According to PBEsol, cubic SrIn (Pm$\bar{3}$m, #221) has a computed band gap of 0.0 eV.
At the GW (G0W0 from r2SCAN) level, LiAuAs2I8 (C2) (start: r²SCAN) shows a computed band gap of 2.7 eV.
According to r²SCAN, hexagonal LiSrP (P6$_3$/mmc, #194) has a computed band gap of 1.8 eV.
At the HSE06 level, orthorhombic LaSeCl (Pnma, #62) shows a computed band gap of 2.1 eV.
At the r²SCAN level, TlBC4N4 (I41/a) shows a computed band gap of 5.4 eV.
According to HSE06, tetragonal Th(CN$_2$)$_2$ (I4/mmm, #139) has a computed band gap of 3.8 eV.
According to r²SCAN, tetragonal divanadium hydride (I4$_1$/amd, #141) has a computed band gap of 0.0 eV. In the lab, VH0.5 (alloy) shows a band gap of 0 eV (a metal, no gap).
According to HSE06, defect chalcopyrite CdIn2Te4 (I-4) has a computed band gap of 1.7 eV. Measurements on it find a band gap of 1.26 eV.
At the DD-r2SCANH with spin-orbit coupling level, defect chalcopyrite mercury gallium sulfide shows a computed band gap of 3.0 eV. In the lab, it shows a band gap of 2.84 eV.
According to HSE06, hexagonal KNbS$_2$ (P6$_3$/mmc, #194) has a computed band gap of 1.3 eV.
According to HSE06, orthorhombic TlSnBrF$_2$ (Ima2, #46) has a computed band gap of 3.5 eV.
At the r2SCAN+rVV10 level, HgZnCl4 (I-4) shows a computed band gap of 2.9 eV.